1. hexagonal CoO: a test of r2SCAN+U+rVV10's magnetic order (no splitting calculated) (remark: not an altermagnet) mean altermagnetic splitting in HSE06 0.000 eV
2. orthorhombic SnTe in #63: HSE06 hybrid DFT theoretical least direct gap 0.86 eV, theoretical band gap with spin-orbit coupling 0.12 eV; vs experiment: SnTe (Fm-3m): band gap 0.18 eV; SnTe (NaCl type, Fm-3m): band gap 0.3 eV
3. rhombohedral LiNO3 in #167: r2SCAN meta-GGA electronic permittivity by r2SCAN 2.60
4. tetragonal Cu3AsO4 in #121: HSE06 with spin-orbit coupling theoretical band gap 0.37 eV
5. orthorhombic SrCaMgP2 in #36: r2SCAN meta-GGA net magnetic moment 0.00 μB/atom
6. orthorhombic Zr3ZnN in #63, (001) face: r2SCAN meta-GGA surface energy 1.98 J/m2
7. NaFe3O5 in Pnnm: UppASD on a fit to orders in HSE06 Néel temperature that the spin dynamics takes 487 K, frequency of the highest magnons at 300 K 18.7 THz, width of the highest magnons' line at 300 K 3.7 THz
8. C15 LaOs2 in #227: revTPSS formation energy 0.06 eV/atom
9. orthorhombic Cd4ZnSe5 in #36, (510) face: r2SCAN+rVV10 surface energy 0.44 J/m2
10. tetragonal Ru2Si3 in #116: HSE06 hybrid DFT volume 13.5 Å³/atom; vs experiment: volume 13.47 Å³/atom (diffraction)
11. tetragonal Mn3Al in #139: r2SCAN meta-GGA bulk modulus 100 GPa
12. tetragonal Fe4Ni15Rh in #123, (100) face: r2SCAN meta-GGA surface energy 2.55 J/m2